Simulation summary

crystal, space group, case, measured, functional, result
InLa2Pd4Zn3, No. 115, "neutral La(Pd) (site 1 of 3), 30-atom cell", -, r2SCAN meta-GGA, density of states within about 0.4 eV of the Fermi level 0.616 states/eV per atom
Ba2Ca3Sr2, No. 166, "neutral Ca(Ba), 28-atom cell", -, HISS, density of states within about 0.4 eV of the Fermi level 1.187 states/eV per atom
Pd12Au3Sb, P4/mmm, "neutral Sb-on-Pd antisite (site 3 of 5), 32-atom cell", -, r2SCAN meta-GGA, density of states within about 0.4 eV of the Fermi level 0.810 states/eV per atom
SiZnZr2, No. 5, "Hf(Zr) (next to 3 Si and 4 Zn), 1 in 14", -, vdW-DF-cx, density of states within about 0.4 eV of the Fermi level 0.665 states/eV per atom
Al6Ti, No. 12, "neutral V(Al) (next to 10 Al and 2 Ti), 56-atom cell", -, HSE06 hybrid DFT, density of states within about 0.4 eV of the Fermi level 0.482 states/eV per atom
AuHfPd2, No. 123, "neutral Pd(Hf), 32-atom cell", -, DFT (PBEsol), density of states within about 0.4 eV of the Fermi level 0.334 states/eV per atom
AsHfPZr, No. 186, -, -, WC, density of states within about 0.4 eV of the Fermi level 0.273 states/eV per atom
Au3Cu2Pd3, No. 38, -, -, r2SCAN meta-GGA, density of states within about 0.4 eV of the Fermi level 0.472 states/eV per atom
GaInPd2Ti2, No. 187, -, -, r2SCAN meta-GGA, density of states within about 0.4 eV of the Fermi level 0.684 states/eV per atom
TaNbW2, F-43m, "Zr substituting for Ta, 25% Zr", -, optB88-vdW, density of states within about 0.4 eV of the Fermi level 0.812 states/eV per atom
As2Nb3P2Ta, No. 5, "Pb(As) (site 2 of 2), 1 in 8", -, r2SCAN meta-GGA, density of states within about 0.4 eV of the Fermi level 0.339 states/eV per atom
BRu3Ta, No. 221, -, -, r²SCAN+SOC, density of states within about 0.4 eV of the Fermi level 0.286 states/eV per atom
PdZn7, No. 225, "neutral V(Zn) (next to 2 Pd and 10 Zn), 32-atom cell", -, r²SCAN+rVV10, density of states within about 0.4 eV of the Fermi level 0.227 states/eV per atom
La2AsTe, R-3m, -, -, r²SCAN+D3(BJ)-ATM, density of states within about 0.4 eV of the Fermi level 0.408 states/eV per atom
Y4RhAl, F-43m, "Ge substituting for Al, 1 in 4", -, DFT (PBEsol), density of states within about 0.4 eV of the Fermi level 0.843 states/eV per atom
HfTaSe3Te, P3m1, "Sb substituting for Te, 1 in 4", -, r²SCAN+rVV10+SOC, density of states within about 0.4 eV of the Fermi level 0.353 states/eV per atom
Hf2N4Sc3, No. 12, -, -, DFT-LDA, density of states within about 0.4 eV of the Fermi level 0.314 states/eV per atom
Cr3Ir, No. 223, -, -, HSE06 hybrid DFT, density of states within about 0.4 eV of the Fermi level 0.868 states/eV per atom
V5Cu, C2/m, "Fe substituting for Cu, 1 in 4", -, r²SCAN+SOC, density of states within about 0.4 eV of the Fermi level 1.138 states/eV per atom
LaY2AlC, P4/mmm, -, -, DFT (PBEsol), density of states within about 0.4 eV of the Fermi level 0.609 states/eV per atom
TiAlCl6, R-3, -, -, DFT (PBEsol), density of states within about 0.4 eV of the Fermi level 0.445 states/eV per atom; spin polarisation near the Fermi level 94.23 %; largest spin moment on one atom 0.811 μB
Al2CuY, No. 12, "Ta(Y) (20-fold site), 1 in 9", -, mBEEF, density of states within about 0.4 eV of the Fermi level 0.468 states/eV per atom
Hf3Cu4SiGe, P-6, -, -, HSE06 hybrid DFT, density of states within about 0.4 eV of the Fermi level 0.244 states/eV per atom
hexagonal MnFeP, P-62m, -, MnFeP (Pnma): ordered moment 2.6 μB (for Mn), vdW-DF-C09, density of states within about 0.4 eV of the Fermi level 0.667 states/eV per atom; spin polarisation near the Fermi level -59.17 %; largest spin moment on one atom 2.820 μB